2H-TaSe2 [P63/mmc], Hf substituting for Ta, 1 in 8 by r2SCAN+D3(BJ) -> lattice parameter a 3.473 Å, c 12.99 Å, mean dopant–neighbour distance over the 6 closest atoms 2.647 Å, relative variation of the volume per atom 1.714 %
Sc3CoAg2 [Cmmm] by r2SCAN -> lattice parameter a 4.631 Å, cell parameter along the b axis 13.82 Å, c 6.836 Å
Sr4Fe4O11 [Cmmm] by r2SCAN (remark: not the ground state) -> lattice parameter a 7.664 Å, cell parameter along the b axis 10.95 Å, c 5.460 Å [lab value: a = 7.702, b = 10.974, c = 5.473 Å (diffraction, on the paper's own axes)]
α-SnS [Pnma], C substitutional on S (CS), 1 in every 16 substituted by r2SCAN -> lattice parameter a 10.99 Å, cell parameter along the b axis 3.880 Å, c 4.668 Å, mean dopant–neighbour distance over the 3 closest atoms 2.188 Å, relative variation of the volume per atom -3.018 %
ZrTa2MoS8 [Pmm2] by r2SCAN+D3(BJ) -> lattice parameter a 3.336 Å, cell parameter along the b axis 12.28 Å, c 5.820 Å, theoretical density 5.610 g/cm^3, mean nearest-neighbour distance 2.456 Å, mean Ta–neighbor distance (6 nearest neighbors) 2.466 Å
Nb6RuAu [Pm-3], Co substituting for Ru, 1 in 4 by r2SCAN -> lattice parameter a 5.169 Å, mean dopant–neighbour distance over the 12 closest atoms 2.857 Å, relative variation of the volume per atom -0.540 %
pyrochlore Sc2Mn2O7, Cr substitutional on Mn (CrMn), 1 in every 8 substituted by HSE06 -> lattice parameter a 9.558 Å, mean dopant–neighbour distance over the 6 closest atoms 1.878 Å, relative variation of the volume per atom 0.194 %
YSeF [P4/nmm] by r2SCAN -> lattice parameter a 3.874 Å, c 7.079 Å
LaAg2SnGe [I4mm] by r2SCAN -> lattice parameter a 4.452 Å, c 11.49 Å, theoretical density 7.964 g/cm^3, mean nearest-neighbour distance 2.791 Å, smallest interatomic separation 2.632 Å
Fe2Al [I4/mmm] by r2SCAN -> lattice parameter a 3.022 Å, c 8.151 Å, theoretical density 6.186 g/cm^3, mean nearest-neighbour distance 2.499 Å, smallest interatomic separation 2.465 Å
IrCoCuAl [F-43m] by r2SCAN -> lattice parameter a 5.864 Å, theoretical density 11.25 g/cm^3, mean nearest-neighbour distance 2.539 Å, smallest interatomic separation 2.539 Å
CuInHf2O6 [R3] by r2SCAN+D3(BJ) -> lattice parameter a 5.409 Å, c 14.61 Å